Computed values

- 2H-SiC in P63mc: r2SCAN+rVV10 D_calc 3.23 g/cm^3, energy above the lowest-energy combination of other phases -319 meV/atom, cohesive energy 6.58 eV/atom [experimental value: density = 3.2 g/cm³ (2H wurtzite, single crystal, X-ray density, X-ray diffraction); SiC (phase not stated): cohesive energy = 1230 kJ/mol (298 K, enthalpy of atomization at 25 C)]
- CaCoSi4O10 in P4/ncc: r2SCAN+U enthalpy of formation -2.9 eV/atom
- Ti₉C₂N₄(0001) slab in P-3c1, no. 165: r²SCAN γ_surf 2.8 J/m^2
- BaLaGa₃O₇(201) slab in Cmm2, no. 35: r²SCAN (remark: may be polar) γ_surf 1.1 J/m^2
- orthorhombic praseodymium scandate(001) slab: r²SCAN γ_surf 1.5 J/m^2
- Au5Ga2 in Pnma, (100) surface, slab: large: r²SCAN adsorption energy of COOH calculated with the r²SCAN functional -0.89 eV, adsorption energy of HCOO calculated with the r²SCAN functional -1.80 eV, r2SCAN adsorption energy difference (COOH minus HCOO) 0.911 eV
- Zr₃NiAs₂ in Pnma, no. 62, Sᵢ: r²SCAN S–host binding energy for a single guest atom 1.33 eV, relaxation volume of one S interstitial 21.2 Å^3, change in total magnetic moment of the cell on adding one S atom 0.00 μB
- MgZn₂Te₃ in Cc, no. 9: r²SCAN net magnetization 0.0 μB per atom
- LaCoAsH in P4/nmm, no. 129: r²SCAN cell volume per atom 16 Å³/atom
- Sr3(AsO4)2 in R-3m: DD-r2SCANH with spin-orbit coupling computed energy gap 8.0 eV
- eulytine (bismuth orthosilicate), Cuᵢ: the study of a defect (r2SCAN, against HSE06's band edges) defect formation energy E_f (EF at midgap, most favorable chemical potentials) 1.69 eV, formation energy of interstitial Cu at mid-gap, referenced to elemental Cu 1.69 eV
- Ba7CaCr8F40 in P1: r2SCAN+U enthalpy of formation -3.6 eV/atom
- Zr5Si3B in P63/mcm, (11-20) surface: r²SCAN workfunction 4.2 eV
- cubic cadmium peroxide in Pa-3, no. 205: r2SCAN, without spin-orbit coupling, at 300 K conduction-band density of states effective mass 9.37 m0, density of states effective mass of holes mdh 2.60 m0
- VBr3 in P-1: r2SCAN+U+rVV10 (remark: the magnetic order is undecided) largest site-resolved magnetic moment 1.86 μB, μ_0M_s 0.21 T, energy gain of the FM state over the most stable alternative spin configuration 0.0 meV per magnetic atom
- Mg₂HgS₃ in Fdd2, no. 43: r2SCANh computed energy gap 2.8 eV
- Pb4GeTe5 in R-3m: r2SCAN+rVV10 net magnetization 0.0 μB per atom
- MnP-type nickel monosilicide(011) slab: RPBE (remark: on (011), next to Ni and Si) final-state energy EFS for H₂ dissociation (adjacent fragments, RPBE) -0.23 eV
- Y₅Bi₄Te in I4/m, no. 87: r2SCAN+rVV10 elongation of the equilibrium crystal habit 1, Wulff shape flatness 1.002, fraction of the Wulff shape covered by the predominant {hkl} family 67 %, weighted surface energy of the Wulff shape 0.65 J/m^2, energy of formation for a particle 5 nanometres in size -1.063 eV/atom, Wulff shape sphericity Ψ 0.81
- Zn3Bi4Sb2 in P-1: GGA-PBEsol D_calc 9.01 g/cm^3, energy above the lowest-energy combination of other phases 113 meV/atom, density of states at the Fermi level 0.39 per eV per atom
- HfTi₃N in Pmn2₁, no. 31: r²SCAN modulus of rigidity 62 GPa, E 163 GPa
- wolframite-type scandium niobate in P2/c, no. 13: HSE06 (on a learned potential's structures, which DFT didn't relax again where its forces were small, with any size correction from that potential's own relaxations, and in HSE06's lattice) HSE06 migration barrier of interstitial H along the lowest-energy path 0.801 eV
- BiAl(BO3)2 in C2: r²SCAN enthalpy of formation -2.5 eV/atom
- Ni₂Zn₁₃ in P-1, no. 2: r²SCAN computed energy gap 0.0 eV
- SrGaTaO₅ in C2/c, no. 15: HSE computed energy gap 5.3 eV
- ScTaC2 in R-3m: r2SCAN+rVV10 B0 248 GPa
- Ba₉Ca₁₇PdO₂₇ in P3m1, no. 156: GGA-PBEsol B0 98 GPa
- Mg₃Ag₆Ga in P4mm, no. 99: r²SCAN enthalpy of formation -0.1 eV/atom
- Mg₂Si₅N₈ in Cc, no. 9, gap: HSE06: the Bethe-Salpeter equation (on r2SCAN's bands) lowest singlet exciton binding energy from the Bethe–Salpeter equation 0.415 eV, energy of the first non-dark singlet exciton relative to the lowest singlet 0.000 meV
- orthorhombic calcium hafnate: an estimate of Ce³⁺'s light (PBEsol ΔSCF and a learned potential's force constants, scaled to measurement) est. Ce(III) 5d-to-4f transition energy in emission 2.98 eV
- cobalt metasilicate orthopyroxene: r²SCAN D_calc 4.25 g/cm^3, cohesive energy 5.83 eV/atom [experimental value: density = 4.222 g/cm³ (orthopyroxene)]
- AgBi₄Cu₃W₈O₃₂ in P-1, no. 2: HSE net magnetization 0.0 μB per atom